Cu3InO2 (R-3m, No. 166) by SevenNet-0 (machine-learned potential) (remark: doubtful: it relaxed to a cell whose proportions differ from the given one's by over 8%) → average volume per atom 14.7 Å3/atom
AgW3 (Cmmm, No. 65) by EAM (force field) → average volume per atom 16.6 Å3/atom
Co (Fm-3m) by PBEsol → average volume per atom 10.5 Å3/atom; vs lab value: volume = 11.13 Å³/atom (291 K, diffraction)
Ti2PBr (P-6m2, No. 187) by PBE → average volume per atom 17.1 Å3/atom
SbAs3 (R-3m, No. 166) by PET-OMat-S (machine-learned potential) → average volume per atom 25.0 Å3/atom
Ga2TeS (R3m, No. 160) by r²SCAN+D3(BJ) → average volume per atom 25.8 Å3/atom
Mg2CdHg2S2Te3 (Cm) by SevenNet-0 (machine-learned potential) → average volume per atom 31.2 Å3/atom
In3Ga3As2P4 (Cm) by GFN1-xTB (tight binding) → average volume per atom 24.3 Å3/atom
PbTiSr2O6 (P4mm, No. 99) by SevenNet-0 (machine-learned potential) → average volume per atom 14.5 Å3/atom
B2PSb (P3m1) by SevenNet-0 (machine-learned potential) → average volume per atom 15.1 Å3/atom
Si2CGe (Pmn2_1, No. 31) by MACE-MPA-0 (machine-learned potential) (remark: doubtful: it relaxed to a cell whose proportions differ from the given one's by over 8%) → average volume per atom 14.7 Å3/atom
PbHCl (P6_3/mmc, No. 194) by PET-MAD-S 1.6 (machine-learned potential) → average volume per atom 19.9 Å3/atom